compound & symmetry & case & method & volume per atom [Å^3/atom] & observed \\
\hline
B19 MoPt & - & - & PW91 & 15.4 & - \\
zinc-blende AlAs & F-43m & at 4 GPa & GFN1-xTB (tight binding) & 20.6 & AlAs (F-43m) at ambient pressure: volume = 22.67 Å³/atom (diffraction) \\
O3-NaRhO2 & R-3m & - & DFT-LDA & 10.3 & volume = 10.75 Å³/atom (diffraction) \\
fcc Cu & - & +1.5% biaxial strain in the (001) plane & SevenNet-l3i5 (machine-learned potential) & 11.9 & unstrained Cu (Fm-3m): volume = 11.81 Å³/atom (diffraction) \\
LaRuSi & P4/nmm & - & r2SCAN meta-GGA & 21.6 & volume = 20.92 Å³/atom (diffraction) \\
LiAlSi & F-43m & at 10 GPa & DFT (PBEsol) & 15.3 & LiAlSi (F-43m) at ambient pressure: volume = 17.38 Å³/atom (diffraction) \\
YSc2GaN4 & Cmmm & - & PET-OMAD-S+D3(BJ) (machine-learned potential) & 11.2 & - \\
β-cristobalite SiO2 & I-42d & at 2 GPa & non-SCC DFTB (tight binding) & 13.0 & SiO2 (P3221) at ambient pressure: volume = 12.54 Å³/atom (diffraction) \\